DFT results

crystal, symmetry, lab value, method, remark, result
monoclinic YMg₂Ga₄, "C2/c, monoclinic", -, r2SCAN, -, yttrium 4d occupation number per atom 2.0; Y 4d-band center vs. EF (occupied states) -2.35 eV; gallium 4s occupation number per atom 1.2; Ga 4s-band center vs. EF (occupied states) -6.52 eV; gallium 4p occupation number per atom 2.6; Ga 4p-band center vs. EF (occupied states) -2.95 eV
trigonal LaNiIO₆, "P312, trigonal", -, HSE06, -, calculated smallest direct gap 3.97 eV; calculated Eg (with SOC) 3.93 eV
Au3Sn2Sb2, C2/m, -, r²SCAN+rVV10, -, mean atomic volume 24 A^3/atom
NaCa2OsO6, P21/c, -, r2SCAN, -, ⟨V_Bader⟩(Na) 7.4 Å3; ⟨V_Bader⟩(Ca) 11.8 Å3; ⟨V_Bader⟩(Os) 9.2 Å3; ⟨V_Bader⟩(O) 14.0 Å3
monoclinic Ba₃Sr₅MnTi₇O₂₄, "Cm, monoclinic", -, r²SCAN+U, -, elastic constant C46 -7.0 GPa
tetragonal BaMg₄Sn₈, "I4/mmm, tetragonal", -, r2SCAN, -, Mg quadrupolar coupling constant CQ (absolute value) 1.31 MHz; highest Mg NQR frequency 0.361 MHz
orthorhombic RbBBr₄, "Cmcm, orthorhombic", -, r²SCAN+rVV10, -, ⟨V_Bader⟩(Rb) 28.5 Å3; ⟨V_Bader⟩(B) 4.5 Å3; ⟨V_Bader⟩(Br) 38.2 Å3
monoclinic CsRb₃Bi₂O₅, "Cm, monoclinic", -, r²SCAN shifted to the HSE06 gap, -, lowest photon energy with direct absorption coefficient α_dir ≥ 1 μm⁻¹ 4.03 eV; calculated absorption onset relative to the band gap 0.02 eV; lowest photon energy with direct absorption coefficient α_dir ≥ 10 μm⁻¹ 4.18 eV; absorption coefficient at 589 nm from direct transitions 0.00 per μm; ideal solar cell efficiency for a 0.5 μm thick absorber with direct absorption only 0.0 %
tetragonal Zr₂PtBe₂, "P4/mbm, tetragonal", -, r2SCAN, -, closest Be–Be contact distance 2.23 Å; closest Pt–Be contact distance 2.54 Å; closest Zr–Be contact distance 2.60 Å
BaYbPBr, R3m, -, r²SCAN+rVV10, -, Vzz at the Ba nucleus -1.82 ×10²¹ V/m²; electric field gradient asymmetry η at the barium nucleus 0.00; Ba quadrupolar coupling constant CQ (absolute value) 10.4 MHz; highest Ba NQR frequency 5.20 MHz; Vzz at the P nucleus 1.08 ×10²¹ V/m²; electric field gradient asymmetry η at the phosphorus nucleus 0.00
orthorhombic SnSO₄, "Pnma, orthorhombic", -, r²SCAN+rVV10, -, elastic constant C44 16.1 GPa; elastic constant C55 14.4 GPa; elastic constant C66 16.3 GPa
rhombohedral Bi₂InTe₄, "R3̄m, rhombohedral", -, r²SCAN+rVV10, -, tellurium 5s occupation number per atom 1.8; Te 5s-band center vs. EF (occupied states) -11.27 eV; tellurium 5p occupation number per atom 4.3; Te 5p-band center vs. EF (occupied states) -2.81 eV
monoclinic Ni₂Pt₃Zn₄, "C2/m, monoclinic", -, r2SCAN, -, D(EF) with spin-orbit interaction 0.42 per eV per atom; cohesive energy with SOC 3.76 eV/atom
LiZnAsO4·H2O, Pna21, -, r²SCAN shifted to the HSE06 gap, -, lowest photon energy with direct absorption coefficient α_dir ≥ 1 μm⁻¹ 5.73 eV; calculated absorption onset relative to the band gap 0.38 eV; lowest photon energy with direct absorption coefficient α_dir ≥ 10 μm⁻¹ 6.17 eV; absorption coefficient at 589 nm from direct transitions 0.00 per μm; ideal solar cell efficiency for a 0.5 μm thick absorber with direct absorption only 0.0 %
orthorhombic CrCo₅, "Amm2, orthorhombic", -, r2SCAN, -, Vzz at the Cr nucleus -0.37 ×10²¹ V/m²; electric field gradient asymmetry η at the chromium nucleus 0.44; Cr quadrupolar coupling constant CQ (absolute value) 1.34 MHz; highest Cr NQR frequency 0.694 MHz
tetragonal MnPdPtGa, "I4̄m2, tetragonal", -, r2SCAN, -, net spin moment 0.0 μB/atom
hexagonal YPdAs, "P6̄2m, hexagonal", -, r2SCAN, -, Vzz at the Y nucleus 1.86 ×10²¹ V/m²; electric field gradient asymmetry η at the yttrium nucleus 0.39
tetragonal BaGa₃Al₄, "P4/mmm, tetragonal", -, r2SCAN, -, imaginary part of the interband dielectric function at 3 eV 21; imaginary part of the interband dielectric function at 5 eV 4.5
monoclinic Ba₂HgO₂Br₂, "C2/m, monoclinic", -, r²SCAN+rVV10, -, elastic constant C46 1.0 GPa
monoclinic RbKGeS₃, "C2/m, monoclinic", -, r²SCAN+rVV10, -, electron DOS mass mde 1.1 m0; effective density of states for electrons at T = 300 K 2.9e+19 per cm³; gap to the next-higher conduction band 0.87 eV; effective mass of a hole (m*h) 3.2 m0; density of states effective mass of holes 4.1 m0; effective density of states for holes at T = 300 K 2.1e+20 per cm³
monoclinic Sr₃Mg₇Pt₄, "C2/m, monoclinic", -, r2SCAN, -, volume-normalised absorption cross-section of a small spherical particle in water over 400–700 nm 28 μm²/μm³; volume-normalised absorption cross-section of a small spherical particle in water over 700–1350 nm 4.9 μm²/μm³
orthorhombic C₁₂H₈Cl₂N₄Ni, "Fdd2, orthorhombic", -, r²SCAN+rVV10, -, electron DOS mass mde 5.1 m0; effective density of states for electrons at T = 300 K 2.8e+20 per cm³; spacing of the two lowest conduction bands in the spin channel of the CBM 0.01 eV; energy of the opposite-spin conduction band minimum above the CBM 0.01 eV; effective mass of a hole (m*h) 19 m0; density of states effective mass of holes 9.5 m0
tetragonal ScHfNb, "P4/nmm, tetragonal", -, r2SCAN, -, volume scaling exponent of the magnetic moment 0.38; bulk modulus 90.2 GPa
monoclinic Na₅AgGe₂S₇, "C2/c, monoclinic", -, HSE06, -, calculated band gap 2.9 eV
NaBeVSe3, Cmcm, -, r2SCAN, -, calculated band gap 0.0 eV
tetragonal RhAu₅Zn₈, "I4̄, tetragonal", -, r2SCAN, -, imaginary part of the interband dielectric function at 3 eV 8.1; imaginary part of the interband dielectric function at 5 eV 4.3
triclinic C₇H₆ClNO₄S, "P1̄, triclinic", -, r²SCAN+rVV10, -, mean Bader charge on carbon atoms 0.01 e; mean Bader charge on hydrogen atoms 0.13 e; mean Bader charge on oxygen atoms -0.93 e; mean Bader charge on nitrogen atoms 0.39 e; mean Bader charge on sulfur atoms 2.64 e; mean Bader charge on chlorine atoms -0.15 e
monoclinic Sc₆GeSe₂S₃, "C2/m, monoclinic", -, r2SCAN, "metallic, and in good metals electrons carry most of the heat", ratio of bulk modulus to shear modulus 1.58; longitudinal elastic wave velocity (vl) 6.30 km s⁻¹; vt 3.69 km s⁻¹; mean sound speed 4.09 km s⁻¹; characteristic Debye temperature Θ 455 K; minimum lattice thermal conductivity 1.1 W/(m·K)
monoclinic Tl₃Np₂VS₆, "C2/m, monoclinic", -, r2SCAN, -, saturation magnetic polarisation Js 0.38 T; electron spin polarisation at εF 100 %
tetragonal YCoRuB₂, "I4̄m2, tetragonal", -, r2SCAN, -, Vzz at the Ru nucleus 13.3 ×10²¹ V/m²; electric field gradient asymmetry η at the ruthenium nucleus 0.00; Ru quadrupolar coupling constant CQ (absolute value) 147 MHz; highest Ru NQR frequency 44.2 MHz; Vzz at the B nucleus 1.30 ×10²¹ V/m²; electric field gradient asymmetry η at the boron nucleus 0.37
YNiGe3, Cmmm, "Debye temperature 236 K (from the heat capacity, on a single crystal)", r2SCAN, "metallic, and in good metals electrons carry most of the heat", electronic thermal conductivity LσT at 300 K (Wiedemann–Franz) 26 W/(m·K); ratio of bulk modulus to shear modulus 1.56; longitudinal elastic wave velocity (vl) 5.39 km s⁻¹; vt 3.17 km s⁻¹; mean sound speed 3.51 km s⁻¹; characteristic Debye temperature Θ 400 K; minimum lattice thermal conductivity 0.95 W/(m·K)
tetragonal YCu₆Ge₂, "P4/mmm, tetragonal", -, r2SCAN, "metallic, and in good metals electrons carry most of the heat", ratio of bulk modulus to shear modulus 2.50; longitudinal elastic wave velocity (vl) 4.91 km s⁻¹; vt 2.51 km s⁻¹; mean sound speed 2.81 km s⁻¹; characteristic Debye temperature Θ 343 K; minimum lattice thermal conductivity 0.93 W/(m·K)